formula & symmetry & case & theory & atomic volume [Å³ per atom] & experimental value \\
\hline
AlIr$_{2}$YCa & C2, monoclinic & - & HSE12s & 20 & - \\
MoWTaTi & Pm, monoclinic & - & r2SCAN meta-GGA & 16 & - \\
Ru$_{3}$Ti$_{5}$ & P4/mmm, tetragonal & - & MACE-MPA-0 (machine-learned potential) & 15 & - \\
NiRhLaCa & Amm2, orthorhombic & - & DFT (PBEsol) & 22 & - \\
trigonal BaSi2 & P-3m1 & - & vdW-DF-C09 & 25 & volume 25.20 Å³/atom (diffraction) \\
In$_{4}$GaPd & P4/mmm, tetragonal & - & DFT (PBEsol) & 23 & - \\
Pd$_{3}$Mg$_{2}$Sb & P$\bar{3}$m1, trigonal & - & HSE12 & 17 & - \\
AlGa$_{4}$ScP$_{6}$ & P3m1, trigonal & - & r²SCAN+SOC & 21 & - \\
AlInCu$_{2}$Ag$_{2}$Ti$_{2}$ & P$\bar{4}$m2, tetragonal & - & rVV10 & 16 & - \\
scandium tantalate & P2$_{1}$/c, monoclinic & - & r²SCAN+D3(BJ) & 12 & - \\
MgZnSn2P3Sb & P1 & - & DFT (PBEsol) & 25 & - \\
AsS2 & C2/m & - & SCAN+rVV10 & 21 & - \\
InHfS$_{2}$ & R$\bar{3}$m, rhombohedral & - & DFT (PBEsol) & 23 & - \\
HfN2O6F2 & P-3m1 & - & r²SCAN+D3(BJ) & 12 & - \\
Al$_{3}$GaN$_{2}$Sb$_{2}$ & Cmm2, orthorhombic & - & r²SCAN+D3(BJ)+SOC & 19 & - \\
Cd$_{4}$As$_{3}$P$_{5}$ & P2, monoclinic & - & r2SCAN meta-GGA & 24 & - \\
zinc silicon nitride & P3m1, trigonal & under an applied pressure of 6 GPa & PET-MAD-S 1.6 (machine-learned potential) & 10 & - \\
AlInAsSb & Pmm2, orthorhombic & - & r2SCAN meta-GGA & 29 & - \\
PdMo$_{2}$Hf$_{3}$ & P4/mmm, tetragonal & - & r2SCAN meta-GGA & 18 & - \\
AlMgTlCl$_{6}$ & P312, trigonal & - & HSE06 hybrid DFT & 28 & - \\
3R-niobium disulphide & R3m, rhombohedral & - & rVV10 & 20 & - \\
PtIrMoTa & Pmmm, orthorhombic & - & DFT (PBEsol) & 15 & - \\
TaAlPb$_{2}$O$_{6}$ & Pmm2, orthorhombic & - & HSE06 hybrid DFT & 12 & - \\
NbVN2 & Imm2 & - & r2SCAN meta-GGA & 10 & - \\